Calculated properties

trigonal MgBeZnTe₃(11-20) [No. 156], 10.6 Å film by r²SCAN+D3(BJ) (remark: doubtful: it includes the strain energy of another functional's geometry) -> surface energy 0.41 J/m2
triclinic Ba₂HgPSb [No. 2], neutral O interstitial defect, 30-atom cell by DFT-LDA -> theoretical widest gap near the Fermi level 0.241 eV, theoretical gap between filled and empty levels 0.241 eV
tetragonal Ti₃WFe₂ [No. 123] by EAM (force field) -> volume 15.0 Å³/atom
monoclinic Ba₂LaHfO₆ [No. 12] by GGA-PBEsol -> density of states within about 0.4 eV of the Fermi level 0.833 states/eV per atom
tetragonal Cd₂ZrScBi₂ [No. 115] by MACE-MPA-0 (machine-learned potential) -> volume 25.7 Å³/atom
cubic Mn₂CoAl [No. 216], substitutional Au impurity at the Al site, 1 in 8 by PBEsol+DMFT -> largest lasting moment of a d shell in the paramagnet 3.252 μB, largest instantaneous moment of a d shell 3.485 μB
tetragonal MgLa₂Zn [No. 123] by r2SCAN meta-GGA -> density of states within about 0.2 eV of the Fermi level 0.883 states/eV per atom, mean Fermi velocity 3.194 10⁵ m/s
hexagonal Ir₃Co(11-20) [No. 187], 5.4 Å film by PBEsol+DMFT -> theoretical band gap 0.00 eV
MgCu2GeSe4 [I-42m] by r²SCAN+D3(BJ) -> theoretical widest gap near the Fermi level 0.530 eV, theoretical gap between filled and empty levels 0.530 eV
triclinic Cu₂Au₃Sn [No. 1] by GGA-PBEsol (remark: doubtful: the cells may differ in a second way, such as a distortion that only some of them made, so their differences needn't come from the stated change) -> density of states within about 0.4 eV of the Fermi level 0.322 states/eV per atom
M-yttrium orthoniobate by PBEsol+SOC -> theoretical widest gap near the Fermi level 3.556 eV, theoretical gap between filled and empty levels 3.556 eV; vs experiment: band gap 4.55 eV (monoclinic fergusonite, powder, UV-vis diffuse reflectance)
Li2SnO3 [Cmc21], (100) surface, 5.0 Å film by GGA-PBEsol -> electron affinity 3.71 eV
MnSnSe4 [P2/m] by DFT-LDA -> net magnetic moment 0.47 μB/atom
LaN2 [Fm-3m], (110) surface, 4.1 Å film by MS-PBEl (remark: doubtful: the cells may differ in a second way, such as a distortion that only some of them made, so their differences needn't come from the stated change) -> work function 2.72 eV
iron(III) vanadate-IV(001), 9.5 Å film by DFT-LDA (remark: not the ground state) -> largest spin moment on one atom 3.625 μB
wolframite-type magnesium molybdate [No. 13], substitutional P impurity at the O site (next to 1 Mg and 2 Mo), 6.25% P by HSE06 hybrid DFT (remark: doubtful) -> theoretical widest gap near the Fermi level 1.607 eV; vs experiment: undoped MgMoO4 (C2/m): band gap 4.97 eV (single crystal, optical absorption edge)
monoclinic Tl₂ReCl₂Br₄(110) [No. 12], 11.5 Å film by HISS (remark: not the ground state) -> electron affinity 4.10 eV
In₃GaSe₃S, neutral missing Se atom (site 3 of 3) in a sheet, 32-atom cell, from the pure elements by HSE06 hybrid DFT -> formation energy 2.16 eV
FeIr3 [Pm-3m], Cd substituting for Fe, 1 in 8 by HSE06 hybrid DFT -> density of states within about 0.4 eV of the Fermi level 0.665 states/eV per atom, spin polarisation near the Fermi level 10.50 %, largest spin moment on one atom 3.577 μB
TaW3, (010) film, about 9 Å thick ({110} on the underlying cubic axes), with Nb for the outermost Ta by GGA-PBEsol -> work function 4.69 eV
hexagonal zinc metatitanate, substitutional vanadium impurity at the Zn site, 7.14% V by r²SCAN50 (remark: doubtful) -> theoretical widest gap near the Fermi level 5.869 eV; vs experiment: undoped ZnTiO3 (R-3): band gap 3.1 eV
Zr4N [Pm-3m], O substituting for N, 1 in 8 by r2SCAN meta-GGA -> density of states within about 0.4 eV of the Fermi level 0.801 states/eV per atom
Mg2LaPt [Cmcm] by SevenNet-l3i5 (machine-learned potential) -> bulk modulus 59 GPa
orthorhombic La₃Pd₃Ge(010) [No. 44], 6.5 Å film by HSE06 hybrid DFT -> density of states within about 0.2 eV of the Fermi level 0.472 states/eV per atom